Computed values

## YZrGe2 [P21/m]
r2SCAN+rVV10 results
bulk modulus K: 106 GPa

## Cu$_2$HgSiTe$_4$ [Pnma]
r2SCAN+rVV10 results
magnetization M: 0.00 Bohr magnetons per atom

## Pd$_4$Al$_3$Sn [P2$_1$]
PBEsol results
density: 8.51 g/cm3
ΔE vs. competing phases: 45 meV atom⁻¹
electronic density of states at the Fermi level N(E$_F$): 0.21 per eV per atom

## Na$_3$SbO [P$\bar{1}$]
HSE06 results
calculated direct band gap: 1.12 eV

## NaLiCdGeS$_4$ [Pc]
HSE06+D3 results
calculated bandgap energy: 3.37 eV

## lithium niobite (LiNbO$_2$)
r2SCAN results
modulus of rigidity (G): 87 GPa
Young's modulus E: 221 GPa

## Sc$_4$Zr$_3$WN$_8$(01$\bar{1}$2) [R$\bar{3}$m]
RPBE results
ΔE_CO* (RPBE): -1.62 eV

## CaLu$_2$O$_4$ [Pnma]
an estimate of Ce³⁺'s light (PBEsol ΔSCF and a learned potential's force constants, scaled to measurement) results
estimated photon energy of 5d → 4f emission from trivalent cerium: 2.36 eV

## rhombohedral PbZrO$_3$ [R3c]
r2SCAN results
density: 7.89 g/cm3
ΔE vs. competing phases: 33 meV atom⁻¹
E$_{coh}$ per atom: 6.12 eV atom⁻¹
experiment: PbZrO3 (Pbam): density = 8.3 g/cm³

## Zn3WN4 [Pbca]
r2SCAN results
density: 7.32 g/cm3
ΔE vs. competing phases: 24 meV atom⁻¹
E$_{coh}$ per atom: 4.34 eV atom⁻¹

## AsP2 [Cmc21]
r2SCAN results
atomic volume: 24.9 A^3/atom

## Ca$_4$SiTe$_2$ [I$\bar{4}$2d]
r2SCAN results
magnetization M: 0.00 Bohr magnetons per atom

## lonsdaleite Si, interstitial H (H$_{i}$)
r2SCAN, against HSE06's band edges results
donor CTL below the CB minimum: 0.48 eV
depth ΔE of the deepest defect level from the closer of E$_c$ and E$_v$: 0.48 eV
acceptor level above the VBM: 0.49 eV
defect formation energy of interstitial hydrogen in the +1 charge state for E$_F$ at the top of the valence band: 1.78 eV

## Fe$_2$Co$_2$GaTe [P$\bar{6}$]
r2SCAN results
FM stabilisation energy against the most favourable competing order: 33 meV per magnetic atom

## ZrTa$_2$SnN [P4/nmm]
r2SCAN results
calculated bandgap energy: 0.00 eV

## ScHfTi$_2$N$_4$ [R3m]
r2SCAN results
formation energy per atom: -1.99 eV atom⁻¹

## AlB2-type VB$_2$
r2SCAN results
magnetization M: 0.00 Bohr magnetons per atom

## FeIn$_2$CrO$_6$ [R3]
HSE06 results
magnetization M: 0.20 Bohr magnetons per atom

## Rh4Sb3Te5 [R3]
r2SCAN+rVV10 results
modulus of rigidity (G): 68 GPa
Young's modulus E: 170 GPa

## RhPtSb(100) [Pnma]
r2SCAN results
surface energy γ: 1.18 J m-2

## Cs4TaV2PN8 [I-42d]
HSE06 results
calculated bandgap energy: 2.11 eV

## Bi$_{14}$PdBr$_{16}$(110) [P$\bar{1}$]
r2SCAN+rVV10 results
surface energy γ: 0.22 J m-2

## MnP-type NiGe
r2SCAN results
magnetization M: 0.00 Bohr magnetons per atom

## MgNiSi [P4/nmm], (001) surface, sites: 2
the study of adsorption in the RPA (on RPBE's orbitals and structures) results
RPA energy of atop CO relative to its most stable non-atop site: 0.32 eV

## HfGeTe [P4/nmm], (001) surface
r2SCAN results
remark: on (001), next to Hf and Te
r2SCAN activation energy for H$_2$ dissociation from the gas phase: 1.94 eV
E$_{TS}$(H$_2$ dissociation, r²SCAN): 1.94 eV

## LiSr$_2$AlSb$_2$Se [P2/m]
r2SCAN results
density: 4.38 g/cm3
ΔE vs. competing phases: 5 meV atom⁻¹
E$_{coh}$ per atom: 3.59 eV atom⁻¹

## CaMgAlPN$_4$ [Pc]
r2SCAN results
formation energy per atom: -1.24 eV atom⁻¹

## Li$_2$HgCl$_4$ [Fd$\bar{3}$m]
r2SCAN+rVV10 results
calculated direct band gap: 2.87 eV

## Er8MnAl7O24 [P-1]
r2SCAN0 results
density: 8.19 g/cm3
ΔE vs. competing phases: 14 meV atom⁻¹

## RhBO3 [R-3c], (10-14) surface, slab: large
the study of adsorption in HSE06 (starting from r2SCAN's structures) results
E$_{ads}$ of OH (HSE06): 0.65 eV

## ZnBe2S3 [Cmc21]
HSE06 results
calculated direct band gap: 4.91 eV

## Ba$_2$(O$_2$)$_2$·H$_2$O(100) [Fmm2]
r2SCAN results
surface energy γ: 0.10 J m-2